Pb4SnTe5 (I4/mmm)
functional: PET-OMAD-S (machine-learned potential)
volume per atom: 33.0 Å³/atom

B1 NaI
functional: r2SCAN+D3(BJ)
volume per atom: 32.7 Å³/atom
expt.: volume 33.90 Å³/atom (diffraction)

BiGaSe2Te (P3m1)
functional: r2SCAN+D3(BJ)
volume per atom: 27.0 Å³/atom

W2MoO9 (Cmmm), under biaxial strain of +1% in the (010) plane
functional: PET-OMAD-S (machine-learned potential)
volume per atom: 15.3 Å³/atom